A thin film exposing the (11-20) face of GaP (about 8 Å thick, with Sb for the outermost P) was studied in HSE06@PBE, where its calculated band gap equals 1.8 eV.
Within r2SCAN, CuRu (space group P4/mmm) (remark: doubtful: it includes the strain energy of another functional's geometry) is found to have an energy of mixing from Cu and Ru in the Fm-3m structure of 319.1 meV/atom.
Experimentally, SnO2 (P42/mnm) has an ionisation energy of 8.6 eV. a rutile SnO2(001) slab (space group P4_2/mnm) (6.5 Å film) was studied in PBE, where its ionization energy equals 6.9 eV.
Experiment gives ZnS (P63mc) a = 3.82, c = 18.72 Å (6H) and a density of 4.099 g/cm³ (6H). Within PBE, 6H-ZnS (space group P6_3mc) is found to have a lattice constant a of 3.845 Å, a lattice constant c of 18.86 Å, a density of 4.019 g/cm³, a mean distance to the nearest neighbour of 2.355 Å and a shortest distance between two atoms of 2.355 Å.
TaAsCl (space group R3m) was studied in LDA, where its density of states within about 0.2 eV of the Fermi level equals 0.534 states/eV per atom and its mean Fermi velocity equals 3.638 10⁵ m/s.
Fe3CoNi2 (space group Pmmm) was studied in MEAM (force field) (remark: doubtful: it relaxed to a cell whose proportions differ from the given one's by over 8%), where its bulk modulus equals 193 GPa.
Experiment gives Cs2SnBr2I4 (alloy, Fm-3m) a band gap of 1.4 eV (film, from diffuse reflectance spectra). Within HSE06@PBE, a Cs2SnBr2I4(110) slab (space group Imm2) (20.6 Å film) is found to have a calculated smallest direct gap of 1.402 eV.
Sb3GaSe2S2Te2 (space group Cm) was studied in SevenNet-0 (machine-learned potential) (remark: doubtful: it includes the strain energy of another functional's geometry), where its energy of mixing from Sb3GaSe4Te2 and Sb3GaS4Te2 in the Cm structure equals 12.79 meV/atom.
Within HSE06+D3(BJ), the (100) surface of Cd4ZnS3Se2 (space group Imm2) (6.2 Å film) is found to have a calculated band gap of 2.7 eV.
Experiment gives the (001) surface of Ni (Fm-3m) a work function of 5.22 eV ((001) face). The (001) surface of Ni (space group Fm-3m) (3.5 Å film) was studied in PBEsol, where its work function equals 5.1 eV.
Within r2SCAN, the Cd_Na defect in Na2SO4-V (1 in 8) is found to have a lattice constant a of 5.940 Å, a lattice constant b of 9.766 Å, a lattice constant c of 12.37 Å, a mean distance from the doped site to its 6 nearest neighbours of 2.609 Å and a change in volume per atom of 3.743 %.
Within PBE+rVV10L, a Li2Au5(110) slab (space group C2/m) (8.0 Å film) is found to have a work function of 4.5 eV.
Within PBE, a rutile VO2(100) slab (9.2 Å film) is found to have a surface energy of 0.5 J/m².
A 2D sheet of alpha-AgF2 (2 layers) was studied in PBE+D3(BJ), where its work function equals 6.9 eV.
A neutral Se vacancy in a sheet of Sn2S3Se (36-atom cell) was studied in r2SCAN, where its height between the outermost atoms equals 3.562 Å, its mean outward shift of the defect site's first shell of neighbours equals 0.097 Å and its largest shift of a host atom equals 0.583 Å.
Within PBEsol, the V_O^× defect (next to 1 Si) in MgSiO3 (space group C2/m) (30-atom cell, from the pure elements) is found to have a formation energy of 5.8 eV.